Computed values

formula & space group & method & remark & result & experiment \\
\hline
NaKNbSe2 & P3m1 & PET-OMat-S (machine-learned potential) & - & c$_{44}$ 2.89 GPa & - \\
BFN (Ba$_2$FeNbO$_6$) & P4/mmm, No. 123 & PET-OMat-S (machine-learned potential) & not the ground state & c$_{44}$ 93.01 GPa & - \\
NbWCr$_2$N$_2$ & P4mm, No. 99 & PET-OMat-S (machine-learned potential) & - & c$_{44}$ 105.0 GPa; VRH Poisson's ratio 0.304; longitudinal sound velocity v$_l$ (polycrystalline) 6.868 km s⁻¹; isotropic aggregate V$_S$ 3.646 km s⁻¹; θ$_D$ from the mean sound velocity 544.7 K & - \\
MgCu$_7$S$_6$Se$_2$ & P3m1, No. 156 & PET-MAD-S 1.6 (machine-learned potential) & - & c$_{44}$ 14.43 GPa; VRH Poisson's ratio 0.394; longitudinal sound velocity v$_l$ (polycrystalline) 4.845 km s⁻¹; isotropic aggregate V$_S$ 2.026 km s⁻¹; θ$_D$ from the mean sound velocity 257.8 K & - \\
GaBSb$_2$ & P$\bar{4}$m2, No. 115 & PET-OMAD-S (machine-learned potential) & - & c$_{44}$ 48.07 GPa; VRH Poisson's ratio 0.267; empirically estimated Vickers hardness 5.765 GPa; longitudinal sound velocity v$_l$ (polycrystalline) 4.505 km s⁻¹; isotropic aggregate V$_S$ 2.539 km s⁻¹; θ$_D$ from the mean sound velocity 296.9 K & - \\
rhodium metal (Rh) & Fm$\bar{3}$m, No. 225 & DFT (PBEsol) & - & c$_{44}$ 207.2 GPa; VRH Poisson's ratio 0.255; longitudinal sound velocity v$_l$ (polycrystalline) 6.432 km s⁻¹; isotropic aggregate V$_S$ 3.689 km s⁻¹; θ$_D$ from the mean sound velocity 510.8 K & C44 = 184 GPa (fcc, 300 K), Poisson's ratio = 0.26 (polycrystal, 295 K), longitudinal speed of sound = 6190 m/s (fcc, 293 K), transverse speed of sound = 3.64 km/s, Debye temperature = 480 K (fcc) \\
ordered HgSe$_{0.75}$Te$_{0.25}$ & P3m1, No. 156 & SevenNet-0+D3(BJ) (machine-learned potential) & - & c$_{44}$ 4.33 GPa & - \\
BaSrZr$_2$O$_6$ & P4/mmm, No. 123 & PET-OMat-S+D3(BJ) (machine-learned potential) & - & c$_{44}$ 77.43 GPa & - \\
ordered RuGe$_{0.25}$Si$_{0.75}$ & R3, No. 146 & PET-OMAD-S (machine-learned potential) & - & c$_{44}$ 77.23 GPa; VRH Poisson's ratio 0.302; longitudinal sound velocity v$_l$ (polycrystalline) 5.863 km s⁻¹; isotropic aggregate V$_S$ 3.120 km s⁻¹; θ$_D$ from the mean sound velocity 439.5 K & - \\
B5NP4 & R3m & MACE-MPA-0 (machine-learned potential) & - & c$_{44}$ 85.19 GPa; VRH Poisson's ratio 0.283; empirically estimated Vickers hardness 13.21 GPa; longitudinal sound velocity v$_l$ (polycrystalline) 9.762 km s⁻¹; isotropic aggregate V$_S$ 5.369 km s⁻¹; θ$_D$ from the mean sound velocity 813.6 K & - \\
VFePt3Ni3 & P-4m2 & PET-OMat-S (machine-learned potential) & - & c$_{44}$ 112.2 GPa; VRH Poisson's ratio 0.314; longitudinal sound velocity v$_l$ (polycrystalline) 4.836 km s⁻¹; isotropic aggregate V$_S$ 2.521 km s⁻¹; θ$_D$ from the mean sound velocity 355.8 K & - \\
ZrCrN$_2$ & P$\bar{3}$m1, No. 164 & PET-OMat-S (machine-learned potential) & not the ground state & c$_{44}$ 120.4 GPa; VRH Poisson's ratio 0.264; longitudinal sound velocity v$_l$ (polycrystalline) 7.600 km s⁻¹; isotropic aggregate V$_S$ 4.304 km s⁻¹; θ$_D$ from the mean sound velocity 643.4 K & - \\